1T-nickel ditelluride (space group #164); LDA; formation energy -0.27 eV per atom [observed: formation enthalpy = -21 kcal/mol (298 K)]
orthorhombic NiYC2 (space group #38); r2SCANh; lattice constant a 3.607 Å; lattice constant b 4.469 Å; lattice constant c 5.978 Å [observed: a = 3.573, b = 4.508, c = 6.035 Å (orthorhombic CeNiC2-type, Amm2 setting, powder XRD, on the paper's own axes)]
orthorhombic iridium disulfide (space group #62); r2SCAN0; volume 16.4 Å³ per atom [observed: volume = 16.54 Å³/atom (diffraction)]
Ca4LaO(BO3)3 (space group Cm); HSE06+D3; calculated least direct gap 6.18 eV
orthorhombic OsB2 (space group Pmmn); BLYP; formation energy -0.14 eV per atom
forsterite (magnesium orthosilicate) (space group #62); PBE0; bulk modulus 130 GPa [observed: bulk modulus = 128 GPa (forsterite, adiabatic)]
Na2ZnGe2Se6 (space group I4/mcm), on the r2SCAN+rVV10 structure; HISS; calculated band gap 2.57 eV [observed: Na2ZnGe2Se6 (tetragonal): band gap = 2.36 eV]
orthorhombic PtLa (space group #63); r2SCANh; lattice constant a 3.985 Å; lattice constant b 11.143 Å; lattice constant c 4.558 Å [observed: a = 3.974, b = 11.037, c = 4.558 Å (on the paper's own axes)]